Simulation summary

When In_Pb in massicot (PbO) (1/16 substitution) is calculated with rVV10, the a-axis length is 5.906 Å, the b is 5.583 Å, the lattice parameter c is 4.824 Å, the average distance from the dopant site to its 4 nearest neighbors is 2.270 Å and the relative change in volume per atom is -0.481 %. We ran PBE+D3(BJ) on a neutral Ca vacancy in 3R-CaSi2 [R-3m] (48-atom cell, Si-rich) (remark: doubtful: it includes the strain energy of another functional's geometry) and found that its E_f is 1.59 eV. When Sb_Si (site 2 of 6) in ordered Sn0.2Ge0.2Si0.6 [R3m, rhombohedral] (1/18 substitution) is calculated with rev-vdW-DF2 (remark: doubtful: it includes the strain energy of another functional's geometry), the substitutional energy is 0.72 eV. When YCI [C2/m, monoclinic] is calculated with PBE+D3(BJ), the average interlayer spacing is 10.33 Å. When neutral Va_Y (site 1 of 2) in ordered YSc0.5Ga0.5N2 [R3m, rhombohedral] (supercell size: 32 atoms, reference: pure elements) is calculated with r2SCAN+D3(BJ) (remark: doubtful: it includes the strain energy of another functional's geometry), the E_f is 9.55 eV. When MnReSb8 [P1, triclinic] is calculated with r2SCAN, the N(E) within ~0.4 eV of E_F is 0.396 states/eV per atom, the degree of spin polarisation around E_F is -1.95 % and the highest spin magnetic moment among all atomic sites is 2.940 μB. When neutral Va_Cl (site 1 of 2) in ordered Cs0.5Rb0.5NiCl3 [P-6m2, hexagonal] (30-atom supercell) is calculated with r2SCAN, the net spin magnetization integrated over the cell is 11 μB and the highest spin magnetic moment among all atomic sites is 1.602 μB. When 6R-TaS2 is calculated with r2SCAN (remark: doubtful: it includes the strain energy of another functional's geometry), the formation energy from the elements is -1.20 eV/atom. In experiments on TaS2 (P63/mmc), the formation enthalpy is -354 kJ/mol (powder, Kubaschewski's thermochemical tables). When a (0001)-oriented surface of Co3Si [P6_3/mmc, hexagonal] (5.9 Å thick film) is calculated with MACE-MPA-0 (machine-learned potential), the γ_surf is 2.07 J m-2. We ran r2SCAN on Al_Si (site 1 of 2) in ordered Sn0.1Si0.4Ge0.5 [I-4m2, tetragonal] (1/12 substitution) and found that its a-axis length is 3.993 Å, its lattice parameter c is 28.62 Å, its average distance from the dopant site to its 4 nearest neighbors is 2.464 Å and its relative change in volume per atom is 0.708 %. We ran MACE-MPA-0+D3(BJ) (machine-learned potential) on a sheet of ordered MoSe1.75S0.25 [R3m, rhombohedral] (1L) and found that its formation energy from the elements is -0.64 eV/atom. We ran PBE on a (100)-oriented surface of InBi [P4/nmm, tetragonal] (12.4 Å thick film) and found that its γ_surf is 0.40 J m-2. When TaNbS4 [P2/m] is calculated with rVV10, the cell volume per atom is 20.0 Å^3/atom. We ran PBEsol on Co substituting for Ir in Mo3Ir [Pm-3n] (1 in 8) (remark: doubtful) and found that its highest spin magnetic moment among all atomic sites is 1.037 μB. We ran PBE on WGeSi [I4mm, tetragonal] and found that its a-axis length is 3.286 Å, its lattice parameter c is 8.080 Å, its crystal density is 10.83 g/cm³, its nearest-neighbor distance averaged over all atoms is 2.646 Å and its shortest interatomic distance is 2.643 Å. When neutral H_i in TaSbO5 [Pm, monoclinic] (28-atom supercell) is calculated with revPBE, the calculated max. energy gap near E_F is 1.117 eV and the calculated energy gap between occupied and unoccupied states is 1.117 eV. When a (010)-oriented surface of CoFe [P2_1/m, monoclinic] (4.0 Å thick film) is calculated with MACE-MPA-0 (machine-learned potential), the γ_surf is 2.25 J m-2. We ran PBEsol on a (001)-oriented surface of CdIn2 [C2/m, monoclinic] (15.2 Å thick film) (remark: doubtful) and found that its N(E) within ~0.2 eV of E_F is 0.390 states/eV per atom. When a (100)-oriented surface of RbNiFeAs2 [I-4m2, tetragonal] (3.8 Å thick film) is calculated with LDA (remark: doubtful), the work function φ is 4.33 eV. When ordered Cd0.5Mg0.375Zn0.125Se0.375Te0.625 [Pm, monoclinic] is calculated with r2SCAN, the crystal density is 4.879 g/cm³, the nearest-neighbor distance averaged over all atoms is 2.659 Å, the a-axis length is 7.690 Å, the b is 4.457 Å, the lattice parameter c is 14.75 Å and the β angle of the conventional unit cell is 99.97 degrees. When Sn_Sb in a sheet of Sb2Se3 (1/14 substitution) is calculated with SevenNet-l3i5+D3(BJ) (machine-learned potential), the substitutional energy is -0.37 eV. We ran r2SCAN on a (001)-oriented surface of HfTa2Si6 [C222, orthorhombic] (6.6 Å thick film) and found that its work function φ is 4.11 eV. When a sheet of Bi5SbTe9 is calculated with HSE06@PBE, the conduction band minimum below the vacuum level is 4.25 eV. We ran PBEsol on SrCaGaTaO6 [I-4, tetragonal] and found that its max. Γ phonon freq. (computed cell) is 835.3 cm⁻¹.